Simulation summary

According to SevenNet-l3i5 (machine-learned potential), TiPtO₄ (Immm, #71) has a V/N of 11.1 Å³ per atom.
According to DFT (PBEsol), SrFe₂Se₆ (P3̄1m, #162) (at 1 GPa) (remark: doubtful: the cells may differ in a second way, such as a distortion that only some of them made, so their differences needn't come from the stated change) has an a-axis lattice constant of 6.633 Å, a unit cell dimension c of 5.174 Å, a crystallographic density D_x of 5.670 g/cc, a mean nearest-neighbour distance of 2.457 Å, a shortest Fe nearest-neighbour distance of 2.382 Å and a maximum first-shell Fe–neighbour separation r_max of 2.382 Å.
At the DFT (PBEsol) level, Li₃Mg (I4/mmm, #139) shows a N(E) within ~0.2 eV of E_F of 0.454 states/eV per atom and a mean carrier speed at the Fermi energy of 8.288 10⁵ m/s.
At the r2SCAN meta-GGA level, hR24-WB₃ shows a V/N of 9.2 Å³ per atom.
According to r2SCAN meta-GGA, FeNiGa2 (P4/mmm) has a calculated electronic band gap of 0.00 eV.
At the HSE06@PBE level, Cd₄SeTeS₂ (Amm2, #38) (+1.6% biaxial strain in the (100) plane) shows a calculated direct band gap of 0.879 eV.
According to r2SCAN-L, Ti₃Mo₄ (I4/mmm, #139) has a N(E) within ~0.2 eV of E_F of 1.421 states/eV per atom.
According to MACE-MPA-0 (machine-learned potential), Cr2Ir (Cmcm) has a G_H of 85.64 GPa, a Young's modulus (Voigt–Reuss–Hill average) of 217.1 GPa, a Poisson's ratio (Hill) of 0.268, a longitudinal sound velocity v_l (polycrystalline) of 4.610 km s⁻¹, a transverse acoustic velocity v_T in polycrystalline form of 2.597 km s⁻¹ and a Debye characteristic temperature from elastic data of 366.6 K.
According to PBEsol+DMFT, RuBC (P21/m) has a largest persistent d-electron local moment in the paramagnet of 0.106 μB, a largest instantaneous d-shell moment m_inst of 1.529 μB and a mass enhancement m*/m of 1.137.
At the HSE06 hybrid DFT level, Bi₂S₂Te (I4/mmm, #139) shows a calculated electronic band gap of 0.00 eV.
According to r2SCAN+SOC, Y₂AuPd₃ (P4mm, #99) (+0.5% uniaxial strain along [100]) (remark: doubtful) has a N(E) within ~0.2 eV of E_F of 0.395 states/eV per atom.
According to r2SCAN meta-GGA, Ti₅CrMn₆ (Immm, #71) (at 5 GPa) has a N(E) within ~0.4 eV of E_F of 0.908 states/eV per atom.
At the HSE06+D3(BJ) level, C₇H₈N₄Te (P2₁, #4) shows a CBM effective mass of 4.12 m₀.
According to BEEF-vdW, WSn₄C₅ (P3m1, #156) has a reflectance at 589 nm of 33.61 %, a n at 589 nm of 3.429, an extinction coefficient at 589 nm of 1.022, a n at 193 nm of 2.034 and an extinction coefficient at 193 nm of 2.336.
At the DFT-LDA level, LiBaBiICl5 (P1) shows a calculated electronic band gap of 3.26 eV.
According to HSE06 hybrid DFT, Ru2CoPt4Ti (P4/mmm) (remark: not the ground state; doubtful) has a frequency of the lowest Γ-point optical mode (negative values denote imaginary frequencies) of 89.34 1/cm.
At the SevenNet-l3i5 (machine-learned potential) level, SnPtO₄ (Cmmm, #65) (-0.75% biaxial strain in the (100) plane) shows a V/N of 11.9 Å³ per atom.
At the r2SCAN meta-GGA level, TaNbAs₂ (Imm2, #44) (-1.2% biaxial strain in the (001) plane) shows a maximum first-shell As–neighbour separation r_max of 2.613 Å and a strain component in the direction normal to (001) of 1.259 %.
At the AM05 level, Hf₂BAs (Cmcm, #63) shows a calculated electronic band gap of 0.00 eV.
At the r2SCAN+D3(BJ) level, 1T-NbS₂ (-1% uniaxial strain along [0001]) shows a N(E) within ~0.2 eV of E_F of 0.602 states/eV per atom and a mean carrier speed at the Fermi energy of 4.526 10⁵ m/s.
At the SevenNet-0 (machine-learned potential) level, LaGeTaO₆ (P4₂nm, #102) shows a bulk modulus B of 160 GPa.
According to mBJ, K2SnAs2 (Ibam) has a CBM effective mass of 1.41 m₀.
According to HSE06+D3(BJ), V₂MoSe₆ (P1, #1) (Cm order) has a N(E) within ~0.4 eV of E_F of 0.216 states/eV per atom.
At the r2SCAN meta-GGA level, CsOsF₆ (R3̄m, #166) (+1% uniaxial strain along [1-100], other dimensions held) (remark: doubtful: two programs disagree under PBEsol) shows a hole effective mass m_h* harmonically averaged over directions of 8.418 m₀.
According to mBEEF, Kr (Fm3̄m, #225) has a CBM effective mass of 0.54 m₀. In the lab, Kr (solid, Fm-3m) shows an electron mass of 0.5 m_e (from Wannier series of methyl iodide impurity, impurity absorption spectra).
At the DFT-LDA level, TiAl3-type Pd3In (I4/mmm) (+3% uniaxial strain along [100], other dimensions held) shows a calculated electronic band gap of 0.00 eV.
At the MS-PBEl level, FePt₅ (C2/m, #12) (+2% biaxial strain in the (100) plane) shows a N(E) within ~0.2 eV of E_F of 1.019 states/eV per atom, a spin polarization ratio near the Fermi energy of -7.06 % and a largest local magnetic moment (spin contribution) of 3.382 μB.
At the HSEsol level, Pd₅PbGe (P4/mmm, #123) shows a N(E) within ~0.2 eV of E_F of 0.136 states/eV per atom, a G_H of 62.63 GPa, a Young's modulus (Voigt–Reuss–Hill average) of 167.3 GPa, an elastic constant C11 of 232.0 GPa, an elastic constant C12 of 158.9 GPa and an elastic constant C13 of 125.3 GPa.
According to PBE0, Ga₄B₃N₇ (R3m, #160) has a V/N of 9.0 Å³ per atom.
According to DFT-LDA, RuO2 (P42/mnm) (+3% shear strain between [110] and [001]) has a calculated electronic band gap of 0.00 eV. Measurements on unstrained RuO2 (P42/mnm) find a band gap of 0 eV (a metal, no gap).
According to SevenNet-0 (machine-learned potential), InAl₄N₂As₃ (R3m, #160) (remark: without LO-TO splitting) has a highest-frequency Γ mode without LO–TO splitting of 664 1/cm.
According to HSE06+D3(BJ), C5H4N2O3S2 (P-1) has a V/N of 11.0 Å³ per atom. In the lab, it shows a volume of 11.38 Å³/atom (293 K, diffraction).